Simulation summary

tetragonal Al$_{3}$As$_{2}$P in I-4m2, under an applied pressure of 1 GPa
functional: HSEsol
calculated smallest direct gap: 2.432 eV

WSSe in P-3m1
functional: HSE06+D3(BJ)
calculated smallest direct gap: 2.113 eV
experiment: WSSe (alloy, P63/mmc): optical gap 1.77 eV (1 layer, micro-photoluminescence peak)